{"compound": "monoclinic Be2SnGeBi2As2", "space_group": "C2, no. 5", "method": "r2SCAN meta-GGA", "calculated band gap Eg [eV]": 0.00}
{"compound": "monoclinic PbHgBr2I2", "space_group": "C2/m, no. 12", "method": "r2SCAN+D3(BJ)", "calculated band gap Eg [eV]": 1.63}
{"compound": "monoclinic Cd3PFI2", "space_group": "Pm, no. 6", "method": "DSH", "calculated band gap Eg [eV]": 2.31}
{"compound": "Ag4TiTe4", "space_group": "I-42m", "system": "-4.5% biaxial strain in the (110) plane", "method": "optB88-vdW", "calculated band gap Eg [eV]": 0.79}
{"compound": "tetragonal Zr2AuGa", "space_group": "I4/mmm, no. 139", "method": "SCAN+rVV10", "calculated band gap Eg [eV]": 0.00}
{"compound": "In4GaP4As", "space_group": "I-4m2", "system": "at 0.5 GPa", "method": "r2SCAN meta-GGA", "calculated band gap Eg [eV]": 0.92}
{"compound": "tetragonal Ti4Ni4In2BiSb", "space_group": "I-4, no. 82", "system": "-1.5% (001) biaxial strain, out-of-plane dimension fixed", "method": "HSE06 hybrid DFT", "calculated band gap Eg [eV]": 0.57}
{"compound": "trigonal Cd4SSeTe2", "space_group": "P3m1, no. 156", "method": "DFT (PBEsol)", "remark": "doubtful: the gap is so narrow that the bands may be crossed or inverted", "calculated band gap Eg [eV]": 0.09}
{"compound": "cubic ZnCu2", "space_group": "Fd-3m, no. 227", "method": "HSE06 hybrid DFT", "calculated band gap Eg [eV]": 0.00}
{"compound": "NbRu3", "space_group": "P63/mmc", "system": "on the lattice of WRu3", "method": "HSE06 hybrid DFT", "calculated band gap Eg [eV]": 0.00, "measured": "unstrained NbRu3 (phase not stated): band gap = 0 eV (a metal, no gap)"}
{"compound": "hexagonal WCu", "space_group": "P63/mmc, no. 194", "method": "HSE06 hybrid DFT", "calculated band gap Eg [eV]": 0.00}
{"compound": "tetragonal InGaN2", "space_group": "P-4m2, no. 115", "system": "under 15 GPa pressure", "method": "HSE06 hybrid DFT", "calculated band gap Eg [eV]": 1.76, "measured": "In0.5Ga0.5N (alloy, wurtzite, P63mc): band gap = 1.75 eV (film, 295 K, optical absorption)"}
{"compound": "tetragonal Hf3ZrZn2In2", "space_group": "I4mm, no. 107", "method": "DFT-LDA", "calculated band gap Eg [eV]": 0.00}
{"compound": "TeS2", "space_group": "C2", "method": "evGW0@PBEsol", "calculated band gap Eg [eV]": 1.74}
{"compound": "CdHgZn2Se4", "space_group": "Cm", "method": "r2SCAN meta-GGA", "calculated band gap Eg [eV]": 0.80}
{"compound": "In2ScAl2N5", "space_group": "R3m", "system": "on the lattice of In2GaAl2N5", "method": "DSH", "calculated band gap Eg [eV]": 2.74}
{"compound": "hexagonal CaPt5", "space_group": "P6/mmm, no. 191", "system": "same cell size and shape as CePt5", "method": "r2SCAN-L", "calculated band gap Eg [eV]": 0.00}
{"compound": "cubic Nb3Ru", "space_group": "Pm-3n, no. 223", "method": "AM05", "calculated band gap Eg [eV]": 0.00}
{"compound": "BeO", "space_group": "P42/mnm", "system": "+4.5% biaxial strain in the (110) plane", "method": "r2SCAN0", "calculated band gap Eg [eV]": 9.49, "measured": "unstrained BeO (P63mc): band gap = 10.4 eV"}
{"compound": "CsLiMgS2", "space_group": "I-4m2", "method": "CAM-B3LYP", "calculated band gap Eg [eV]": 7.41}
{"compound": "cubic LiTl2AlCl6", "space_group": "Fm-3m, no. 225", "method": "HSE06 hybrid DFT", "calculated band gap Eg [eV]": 5.31}
{"compound": "Rb2InBiI6", "space_group": "R3", "method": "HSE06 hybrid DFT", "calculated band gap Eg [eV]": 1.64}
{"compound": "orthorhombic HfTaV", "space_group": "Imma, no. 74", "method": "r2SCAN meta-GGA", "calculated band gap Eg [eV]": 0.00}
{"compound": "orthorhombic silver nitrate (AgNO3)", "space_group": "P21212, no. 18", "method": "r2SCAN meta-GGA", "calculated band gap Eg [eV]": 2.29}
{"compound": "Rb3LaBr6", "space_group": "C2/m", "method": "HSE06 hybrid DFT", "calculated band gap Eg [eV]": 5.50}
{"compound": "rhombohedral Zr3TiS8", "space_group": "R-3m, no. 166", "system": "under 8 GPa pressure", "method": "HSE06+D3(BJ)", "calculated band gap Eg [eV]": 0.32}
{"compound": "tetragonal Li2HgBr4", "space_group": "I-42m, no. 121", "system": "under 0.5 GPa pressure", "method": "r2SCAN+rVV10", "calculated band gap Eg [eV]": 2.73}
{"compound": "tetragonal AgY2AsTe2", "space_group": "I-4m2, no. 119", "method": "DFT-LDA", "calculated band gap Eg [eV]": 0.69}
{"compound": "monoclinic tungsten diphosphide (WP2)", "space_group": "C2/m, no. 12", "system": "shear strain of +1.8% between the [100] and [010] directions", "method": "HSE06 hybrid DFT", "calculated band gap Eg [eV]": 0.00, "measured": "unstrained WP2 (Cmc21): band gap = 0 eV (a metal, no gap)"}
{"compound": "ScCuAg", "space_group": "I4mm", "method": "HSE06 hybrid DFT", "calculated band gap Eg [eV]": 0.00}
{"compound": "tetragonal BaFe2Se4", "space_group": "I4/m, no. 87", "method": "r2SCAN meta-GGA", "remark": "not the ground state", "calculated band gap Eg [eV]": 0.00}
{"compound": "monoclinic ZrScRh10", "space_group": "C2/m, no. 12", "method": "HSEsol", "calculated band gap Eg [eV]": 0.00}